First-principles data

| Crystal | Symmetry | System | observed | Theory | Remark | Result |
|---|---|---|---|---|---|---|
| In₂Ga₃P₄Sb | #8 | - | - | N12 | - | volume per atom 23.4 Å³ per atom |
| Nb₆RuIr | #200 | - | - | LDA | - | volume per atom 16.2 Å³ per atom |
| Sc₂Tl₂SSe₃ | #156 | - | - | PBEsol | - | harmonic average of the effective mass of holes over crystal directions 0.245 m_e; shear modulus (VRH average) 28.72 GPa; Young's modulus (Voigt–Reuss–Hill average) 72.55 GPa; elastic stiffness constant C11 84.97 GPa; elastic stiffness constant C12 29.87 GPa |
| BiAlO3 | R3c | on the lattice of InAlO3 | - | CAM-B3LYP+SOC | - | calculated lowest direct bandgap 6.228 eV |
| YTiN2 | R-3m | - | - | PBEsol | - | E_form -1.79 eV per atom |
| LaNiSiN | #129 | - | - | PET-OMAD-S (machine-learned potential) | without LO-TO splitting | top zone-centre optical mode 785 1/cm |
| LaNiGe | #129 | fixed LaRuGe cell | - | PBEsol | - | calculated band gap 0.00 eV |
| RbOsF₆ | #166 | - | - | LDA | - | m_e* 3.41 m_e |
| Co₃Si₂ | #166 | fixed Co₃Ge₂ cell | - | HSE06 | - | density of states within about 0.2 eV of the Fermi energy 0.436 states/eV per atom; degree of spin polarisation around E_F -33.12 %; largest single-site spin moment (m_max) 1.891 μ_B |
| NbW2C | Cmcm | - | - | HSE06 | without LO-TO splitting | top zone-centre optical mode 535 1/cm |
| MgHgSn₂P₄ | #82 | - | - | MACE-MPA-0 (machine-learned potential) | - | lowest optical phonon frequency at Γ (imaginary shown as negative) 41.58 1/cm |
| CsRbK₂OI₂ | #107 | - | - | LDA | without LO-TO splitting | top zone-centre optical mode 284 1/cm |
| K₂H₂I₃Br | #156 | - | - | PBEsol | - | E_form -0.94 eV per atom |
| SrCO₃ | #160 | - | - | LDA | - | m_e* 0.85 m_e |
| Hg₂SSe | #186 | - | - | PET-OMAD-S (machine-learned potential) | - | shear modulus (VRH average) 13.99 GPa; Young's modulus (Voigt–Reuss–Hill average) 38.58 GPa; elastic stiffness constant C11 72.67 GPa; elastic stiffness constant C12 47.54 GPa; elastic stiffness constant C13 38.55 GPa; elastic stiffness constant C33 84.16 GPa |
| In₂Te | #12 | - | - | HSE06 | - | density of states within about 0.2 eV of the Fermi energy 0.158 states/eV per atom |
| α-V₂O₅ | #59 | - | volume = 12.65 Å³/atom (diffraction) | LDA | doubtful: it relaxed to a cell whose proportions differ from the given one's by over 8% | volume per atom 11.6 Å³ per atom |
| NiSn | #191 | - | - | PBEsol | - | density of states within about 0.2 eV of the Fermi energy 0.623 states/eV per atom |
| PtNiCuAl₃ | #156 | +1.2% uniaxial deformation along [11̄00] | - | EAM (force field) | - | strain energy per atom -6.289 meV per atom; axial stress under uniaxial loading (tensile positive) -8.778 GPa |
| Ge₅SSe₃Te | #160 | under biaxial strain of +1% in the (0001) plane | - | PBEsol | without LO-TO splitting | top zone-centre optical mode 229 1/cm |
| In2SeS | R3m | - | - | PBEsol+D3 | - | E_form -0.58 eV per atom |
| Ti₆NiAs₂ | #189 | - | - | PBEsol+DMFT | - | largest persistent d-electron local moment in the paramagnet 0.177 μ_B; maximum equal-time d-shell moment 1.655 μ_B; quasiparticle mass enhancement factor m*/m_b 1.238 |
| SnSbAsO₆ | #149 | - | - | SOGGA | - | volume per atom 13.3 Å³ per atom |
| CoNi₃Cu₂ | #156 | - | - | r2SCAN | without LO-TO splitting | top zone-centre optical mode 295 1/cm |
| AuAsTe₄ | #12 | - | - | HSE06 | - | E_form 0.06 eV per atom |
| spinel Zr₃N₄ | - | - | Zr3N4 (phase not stated): density = 5.9 g/cm³ | HSE06 | - | D_calc 5.805 g/cm^3; mean NN distance 2.128 Å; cell length a 9.104 Å; mean interatomic distance between zirconium and its 4 nearest neighbouring atoms 2.169 Å |
| Ag₂HgCl₂Br₂ | #5 | - | - | PBEsol | - | m_e* 0.29 m_e |
| SrCa₃Zn₂ | #123 | - | - | PBEsol | - | room-temperature resistivity 27.8 μΩ cm |
| BFCl₂ | #63 | P = 3 GPa | - | rVV10 | without LO-TO splitting | top zone-centre optical mode 1203 1/cm |
| RbSrBi | #129 | - | - | vdW-DF2 | - | calculated band gap 0.46 eV |
| KLa2NbO6 | C2/m | +1% biaxial strain in the (001) plane | - | PET-MAD-S 1.6 (machine-learned potential) | - | volume per atom 15.9 Å³ per atom |
| TlPS3 | Immm | - | - | PBEsol | - | calculated band gap 1.49 eV |